We ran r²SCAN+D3(BJ) on a neutral Ga vacancy (next to 1 In and 3 S) in In4Ga4S3Se5 [P3m1] (48-atom cell) and found that its mean outward NN displacement Δr around the defect is -0.497 Å and its greatest distance moved by any host atom is 1.211 Å.

When BaZnO2 [P3121, no. 152] is calculated with HSE06, the unit-cell parameter a is 5.887 Å, the unit-cell parameter c is 6.726 Å, the calculated density is 5.791 g cm⁻³, the mean nearest-neighbour distance is 2.110 Å and the average distance d_avg from Ba to the 4 nearest atoms is 2.668 Å. When it is measured, a = 5.886, c = 6.734 Å (diffraction).

We ran HSE06 on a Cd substitutional on Ir (Cd_Ir) in pyrite IrO2 (1 out of 16) (remark: doubtful: it includes the strain energy of another functional's geometry) and found that its substitution energy is 1.04 eV.

When the CsCuSe (1 0 0) surface [Cmcm, no. 63] (film thickness 10.9 Å) is calculated with HSE06, the electron affinity is 1.20 eV.

When Au substituting for Pt in Ir2Rh9Pt [P4/mmm] (1 in 4) is calculated with r2SCAN, the DOS within ~0.4 eV of EF is 1.263 states/eV per atom.

We ran N12 on a neutral Ir vacancy (site 2 of 3) in La2Ir4CuGa3 [P-4m2] (30-atom cell) and found that its DOS within ~0.4 eV of EF is 0.498 states/eV per atom.

We ran PBEsol on the CaGa3Al (1 0 0) surface [I4mm, no. 107] (film thickness 13.0 Å) and found that its theoretical band gap is 0.00 eV.

We ran PBEsol on a neutral Sb monovacancy (V_Sb) (next to 4 Al) in InAlSb2 [P-4m2, no. 115] (32-atom simulation cell, with respect to the elemental phases) and found that its ΔEf is 3.32 eV.

We ran r2SCAN on a Rh substitutional on Zn (Rh_Zn) in orthorhombic ZnSiN2 (1 out of 8) and found that its cell spin magnetic moment is 3 μ_B and its largest atomic spin magnetic moment is 1.786 μ_B.

When neutral Ga on the Te site (Ga_Te) (site 1 of 6) in In6GaTe6Se [Cm, no. 8] (42-atom simulation cell, with respect to the elemental phases) is calculated with MACE-MPA-0 (machine-learned potential), the ΔEf is 0.53 eV.

We ran HSE06 on a neutral Pd monovacancy (V_Pd) (site 3 of 3) in Ba2LaPd4Sn3 [P-4m2, no. 115] (supercell of 30 atoms) and found that its DOS within ~0.4 eV of EF is 0.504 states/eV per atom.

When neutral Nb on the Ir site (Nb_Ir) in NbIrNi4 [F-43m, no. 216] (supercell of 24 atoms) is calculated with HSE03, the DOS within ~0.4 eV of EF is 0.753 states/eV per atom.

When a (001) slab of MnSi2 (thickness ≈ 15 Å) is calculated with PBEsol, the unit-cell parameter a is 3.072 Å, the mean nearest-neighbour distance is 2.420 Å and the thickness between the outermost atoms is 13.61 Å.

We ran SevenNet-l3i5 (machine-learned potential) on Hf3Mn2Pd [P4/mmm, no. 123] (remark: without LO-TO splitting) and found that its maximum zone-center phonon frequency (no LO-TO splitting) is 252 cm^-1.

When Cd6SSe5 [P31m] is calculated with SevenNet-0 (machine-learned potential), the K0 is 46 GPa.

We ran EV93 on a neutral Cr monovacancy (V_Cr) (4-fold site) in KCr3O8 [P-1, no. 2] (supercell of 36 atoms) and found that its cell spin magnetic moment is 4.996 μ_B and its largest atomic spin magnetic moment is 2.664 μ_B.

When In2TeS [Pmn21, no. 31] is calculated with WC (remark: doubtful: it includes the strain energy of another functional's geometry), the ΔE_mix vs. Pnnm InS and Pnnm InTe is 47.62 meV/atom.

We ran LDA on a Ge substitutional on Si (Ge_Si) (site 5 of 5) in 15R-SiC [R3m, no. 160] (1 out of 35) (remark: doubtful: it includes the strain energy of another functional's geometry) and found that its substitution energy is 1.32 eV.

We ran LDA on a Pt substitutional on Ir (Pt_Ir) in Ca2IrInN [P4/mmm, no. 123] (1 out of 6) (remark: doubtful: it includes the strain energy of another functional's geometry) and found that its substitution energy is 0.01 eV.

When a F substitutional on O (F_O) in CrSnO2 [R-3m, no. 166] (1 out of 14) is calculated with r²SCAN+rVV10 (remark: doubtful), the DOS within ~0.4 eV of EF is 0.138 states/eV per atom.

When the SrIn5 (10-10) surface [P6/mmm, no. 191] (film thickness 9.0 Å) is calculated with PBEsol, the E_surf is 0.66 J m-2.

We ran LDA on HMnOCl [Cmc21, no. 36] and found that its largest atomic spin magnetic moment is 4.781 μ_B.

When the ScPdP (0 0 1) surface [Pnma, no. 62] (film thickness 14.9 Å) is calculated with LDA, the vacuum work function is 2.96 eV.

When a neutral F vacancy (next to 2 Cd) in CsK2CdF5 [Immm] (36-atom cell, from the pure elements) is calculated with PBEsol, the ΔEf is 5.04 eV.

When Pd8Te7Cl [P-3m1, no. 164] (far configuration) is calculated with r2SCAN, the shortest Cl–Cl distance is 6.070 Å.

We ran MS-PBEl on the SrRhSn (1 0 0) surface [P4/nmm, no. 129] (film thickness 11.2 Å) and found that its DOS within ~0.2 eV of EF is 0.573 states/eV per atom.

We ran r2SCAN on Y3RuIn3Ge2 [P-62m, no. 189] and found that its DOS within ~0.2 eV of EF is 0.272 states/eV per atom.

We ran TM on a neutral H interstitial in Mg5NiO6 [C2/m] (36-atom cell, from the pure elements) (remark: doubtful: it includes the strain energy of another functional's geometry) and found that its ΔEf is 2.09 eV.

We ran HSE06 on a neutral Ca-on-Te antisite in SrCaTe4 [P4/nbm] (24-atom cell, from the pure elements) (remark: doubtful: it includes the strain energy of another functional's geometry) and found that its ΔEf is -0.61 eV.

When the Sr2YSbO6 (11-20) surface [R-3, no. 148] (film thickness 5.9 Å) is calculated with r²SCAN+D3(BJ)-ATM, the E_surf is 1.39 J m-2.

We ran HSE06 on a sheet of Hf2TiS5Se and found that its ionization potential is 6.59 eV.

We ran PET-OMAD-S (machine-learned potential) on a P substitutional on As (P_As) in MgPd7Sb2As2 [C2/m, no. 12] (1 out of 8) and found that its substitution energy is -0.40 eV.